Calculated properties

Compound	Space group	Case	Method	Remark	Computed energy gap [eV]	measured
SnPtS₂Se₂	Pm, monoclinic	free-standing 2D crystal, 2 ML	vdW-DF-cx	-	0.80	-
GaAl5Sb5As	Pm	-	HSE06@PBE	-	1.03	-
ordered MoS₀.₇₅Te₁.₂₅	Pm, monoclinic	-	GLLB-SC	-	0.86	-
ordered Hf₀.₅Ti₀.₅Cl₄	P2, monoclinic	-	PBE+D3(BJ)	-	2.32	-
SnPbS₂	P4/mmm, tetragonal	(110) surface plane, 5.9-Å-thick slab	vdW-DF-cx	-	1.33	bulk SnPbS2 (Pnma): optical gap 1.05 eV
LiIn2	P-3m1	(0001) surface, 7.2 Å film	DFT (PBE)	-	0.00	-
KHF2	I4/mcm	-	GW (G0W0 from PBEsol)	-	11.64	-
NbN	I41md	(110) surface, 5.1 Å film	DFT (r2SCAN)	-	0.26	bulk NbN (δ, cubic, Fm-3m): band gap 0 eV (a metal, no gap)
Sc₃S₂N	Immm, orthorhombic	-	DFT (PBEsol)	-	0.00	-
Ta2CAl	R-3m	(11-20) surface, 9.2 Å film	DFT (PBEsol)	-	0.00	bulk Ta2CAl (211 MAX phase, P63/mmc): band gap 0 eV (a metal, no gap)
LiCo₂GaO₄	C2/m, monoclinic	(010) surface plane, 4.2-Å-thick slab	PBE+U	doubtful: so small a gap may close between the k-points	0.05	-
GaAl2P3	Imm2	-	PW91	-	1.67	-
RbAuBr₃	C2/m, monoclinic	(010) surface plane, 7.5-Å-thick slab	HSE06@PBE	-	2.20	-
ordered Al₀.₅In₀.₅GaO₃	R3, rhombohedral	-	HSE06@PBE	-	3.98	-
CoSn₂	I4/mcm, tetragonal	(101) surface plane, 10.4-Å-thick slab	DFT (PBE)	-	0.00	-
ZrTaSiGe	Pmmm	-	WC	-	0.00	-
AuCuSn2	P-6m2	(11-20) surface, 4.3 Å film	DFT (PBE)	-	0.00	-
GeSb₂SeTe₃	R3m, rhombohedral	-	rev-vdW-DF2	-	0.25	-
Ta6CN5	Amm2	(010) surface, 4.6 Å film	RPBE	-	0.00	-
PdNiGe₂	Pmn2₁, orthorhombic	(100) surface plane, 7.0-Å-thick slab	DFT (PBEsol)	-	0.00	-
GeSiO4	Pmmm	-	hybrid DFT (HSE06)	-	5.00	-
BaTa₂O₆	Pbam, orthorhombic	-	DFT (PBEsol)	-	2.86	BaTa2O6 (orthorhombic): band gap 4.1 eV
In₃Te₄	R3̄m, rhombohedral	-	DFT (PBE)	-	0.00	-
AlN	P6̄m2, hexagonal	free-standing 2D crystal, 2 ML	DFT (PBE)	-	2.53	bulk AlN (P63mc): band gap 6.1 eV (direct)
AlGa3N4	Cm	(010) surface, 6.3 Å film	DFT (LDA)	-	2.15	AlGa3N4 (alloy, P63mc): band gap 3.95 eV (film, 106 nm, 300 K, spectroscopic ellipsometry)
ordered In₀.₅Al₀.₅P₀.₅Sb₀.₂₅As₀.₂₅	Pm, monoclinic	-	B3LYP	-	1.44	-
Mg₂ZnCl₆	C2/m, monoclinic	free-standing 2D crystal, 2 ML	PBE+D3(BJ)	-	4.88	-
alpha-MoO₃	-	-	optB88-vdW	-	1.77	band gap 3.2 eV (orthorhombic alpha-MoO3)
PdGe	-	film, in (001) orientation,, ~10 Å thick	DFT (PBE)	-	0.00	-
ordered Sn₀.₅Si₀.₅O₂	Cmmm, orthorhombic	(010) surface plane, 6.5-Å-thick slab	HSE06@PBE	-	3.18	-
phenacite-type Ge₃N₄	-	-	HSE06@PBE	-	3.60	-
Mn₂P₂As₃BrCl₂	Cm, monoclinic	-	hybrid DFT (HSE06)	-	0.00	-